cubic SrThAsN (space group F-43m) by r2SCAN+rVV10 -> volume per atom 24.2 A^3/atom
LaVN2 (space group I-42d) by r²SCAN -> volume per atom 14.2 A^3/atom
monoclinic Cs2Hf6O13 (space group C2/m) by r²SCAN -> volume per atom 15.9 A^3/atom
orthorhombic CdGeTe2 (space group Pnma) by r2SCAN+rVV10 -> volume per atom 32.6 A^3/atom
rhombohedral KLuPt2 (space group R-3m) by r2SCAN+rVV10 -> volume per atom 26.1 A^3/atom
monoclinic HfV2O6 (space group C2/m) by r2SCAN+U -> volume per atom 13.6 A^3/atom
cubic Sc2ReRu (space group Fm-3m), nonmagnetic calculation by r²SCAN -> volume per atom 16.7 A^3/atom
monoclinic HgCd2ZnAs4 (space group P21) by HSE -> volume per atom 23.1 A^3/atom
tetragonal K2LiAgTeSe (space group P4/nmm) by r²SCAN -> volume per atom 27.6 A^3/atom
MgTaVPt3Ge3 (space group Cm) by r²SCAN -> volume per atom 17.7 A^3/atom
orthorhombic Mo3C2 (space group Fddd) by r²SCAN -> volume per atom 11.6 A^3/atom
Ba4Pb3Ti4Nb4O24 (space group P-42m) by r²SCAN -> volume per atom 13.2 A^3/atom
LuAgZn2Te4 (space group R3m) by r2SCAN+rVV10 -> volume per atom 29.2 A^3/atom
monoclinic La3Ni2O7 (space group P21/m) by r2SCAN+U -> volume per atom 12.7 A^3/atom; vs measured: La3Ni2O7 (Cmcm): volume 12.56 Å³/atom (diffraction)
PbCN2 (space group R-3m) by optB86b-vdW -> volume per atom 17.3 A^3/atom; vs measured: PbCN2 (Pna21): volume 15.75 Å³/atom (diffraction)
SmNiH3 (space group Cmcm) by r²SCAN -> volume per atom 9.9 A^3/atom